Simulation summary

rhombohedral Rh2S3 [R-3c], under an applied pressure of 3 GPa / r2SCAN meta-GGA / V/N 16.1 Å3/atom [expt.: Rh2S3 (Pbcn) at ambient pressure: volume 15.54 Å³/atom (diffraction)]
LaAlO3 [R3m] / r2SCAN meta-GGA (remark: doubtful: it includes the strain energy of another functional's geometry) / heat of formation -2.62 eV atom⁻¹ [expt.: La2Al2O6 (R-3c): formation enthalpy -3588 kJ/mol (298 K)]
cubic Te2Ti [Fd-3m] / MACE-MPA-0 (machine-learned potential) / V/N 28.2 Å3/atom [expt.: Te2Ti (P-3m1): volume 26.76 Å³/atom (diffraction)]
orthorhombic Ge3Y [Cmcm], under biaxial strain of -3% in the (001) plane / r2SCAN meta-GGA / V/N 19.9 Å3/atom
InAl2PAs2 [Imm2] / DFT (PBE) / unit cell dimension a 4.088 Å / lattice constant b 4.107 Å / lattice parameter c 17.44 Å / density ρ 3.964 g/cm^3 / average nearest-neighbor distance 2.476 Å
monoclinic IrMnS4 [P21/c] / DFT-LDA / heat of formation -0.88 eV atom⁻¹
tetragonal Co4F3Li3O4 [I4/mmm] / DFT (PBE) / unit cell dimension a 2.961 Å / lattice parameter c 29.36 Å / density ρ 4.872 g/cm^3 / average nearest-neighbor distance 2.035 Å / minimum first-shell coordination distance d_min of Co 2.069 Å / maximum first-shell bond length around cobalt 2.288 Å
γ-BrCu [F-43m], under biaxial strain of +3% in the (001) plane / DFT (PBEsol) / calculated band-gap energy 0.37 eV [expt.: unstrained BrCu (F-43m): band gap 3.0 eV (approximate)]
rhombohedral C2TiW [R-3m] / DFT-LDA / unit cell dimension a 3.029 Å / lattice parameter c 14.92 Å / density ρ 10.75 g/cm^3 / average nearest-neighbor distance 2.142 Å
trigonal AsCdMg2P [P3m1] / PET-OMAD-S (machine-learned potential) / G_VRH 24.57 GPa / VRH-averaged elastic modulus E 64.82 GPa / elastic stiffness constant C11 101.8 GPa / elastic stiffness constant C12 54.00 GPa / elastic stiffness constant C13 34.02 GPa / elastic stiffness constant C33 93.35 GPa
trigonal CdIMgP [P3m1] / GW (G0W0@PBE) / calculated minimum direct band gap 1.129 eV
tetragonal ordered Nb0.5Ta0.5 [P4/mmm] / DFT (PBEsol) / V/N 18.0 Å3/atom
tetragonal Al2HfO6Sr [P4/mmm], under an applied pressure of 6 GPa / r2SCAN meta-GGA / m_h* (harmonic average over directions) 0.855 m_0
trigonal H2HfO6Sb2 [P-3m1] / PBE+D3(BJ) / electron band mass 0.54 m_0
tetragonal Br2Sr [P42/mnm] / HSE06@PBE / calculated band-gap energy 5.56 eV
orthorhombic MgTe3Zn2 [Imm2], under biaxial strain of +1% in the (001) plane / HSE06+D3(BJ)-ATM / calculated band-gap energy 2.42 eV
trigonal Pb3STe5Zn3 [P3m1] / DFT (PBEsol) / heat of formation -0.26 eV atom⁻¹
L10 GaTi, under biaxial strain of -1.2% in the (001) plane / r2SCAN meta-GGA (remark: without LO-TO splitting) / highest-frequency Γ mode without LO–TO splitting 272 1/cm
orthorhombic HgInO [Cmme] / MS2 / density of electronic states g(E) within roughly 0.4 eV on either side of the Fermi level 0.340 states/eV per atom
Sn4SeS7, sheet / DFT (PBE) / m_h* (harmonic average over directions) 0.500 m_0
LaGdO2S [P3m1], -1.5% uniaxial strain along [11-20] / DFT (PBE) / magnetic moment per atom 1.40 Bohr magnetons per atom
orthorhombic ordered Sc0.5In0.5N [Amm2] / DFT (PBE) / unit cell dimension a 4.610 Å / lattice constant b 4.611 Å / lattice parameter c 13.84 Å / density ρ 6.358 g/cm^3 / average nearest-neighbor distance 2.263 Å
Cd3SnTe4 [P4/mmm] / DFT (PBE) / elastic stiffness constant C33 91.39 GPa / elastic stiffness constant C44 18.55 GPa / Voigt-Reuss-Hill Poisson ratio ν_VRH 0.297 / v_L (polycrystal) 3.293 km s⁻¹ / shear sound speed (polycrystalline) 1.771 km s⁻¹ / Debye temperature (elastic) 190.1 K
monoclinic Sb2Se5 [P21/c] / B3LYP / calculated band-gap energy 1.64 eV
orthorhombic ordered Hf0.25Zr0.5Ti0.25O2 [C222] / DFT (PBEsol) / maximum first-shell bond length around hafnium 2.075 Å
B1 BrNa / GW (G0W0@PBE) / calculated minimum direct band gap 6.784 eV [expt.: band gap 7.5 eV (NaCl structure)]
lacunar spinel AlMo4S8 [F-43m] / DFT (PBEsol) / unit cell dimension a 9.662 Å / density ρ 4.913 g/cm^3 / average nearest-neighbor distance 2.310 Å / minimum first-shell coordination distance d_min of Al 2.268 Å / maximum first-shell bond length around aluminum 2.268 Å [expt.: a = 9.729 Å (300 K, X-ray powder diffraction)]
Ga2Al2NP3 [Cm] / GFN1-xTB (tight binding) / v_L (polycrystal) 6.256 km s⁻¹ / shear sound speed (polycrystalline) 3.502 km s⁻¹ / Debye temperature (elastic) 432.5 K
SrSnHf2O6 [P4/mmm] / LAK (remark: doubtful: it includes the strain energy of another functional's geometry) / heat of formation -3.21 eV atom⁻¹
trigonal Bi2Cd2Te5 [P-3m1], +0.75% [1-100] uniaxial strain / rev-vdW-DF2 / E_strain 0.167 meV atom⁻¹ / uniaxial stress (tension positive) 0.240 GPa
cubic HLi [Fm-3m], +3% strain along [110], no Poisson relaxation / PBE+D3(BJ) (remark: without LO-TO splitting) / highest-frequency Γ mode without LO–TO splitting 708 1/cm [expt.: unstrained HLi (Fm-3m): highest zone-centre phonon 592.4 cm⁻¹]
tetragonal ordered In0.75Ga0.25Se [I-42m] / DFT (PBEsol) / V/N 25.5 Å3/atom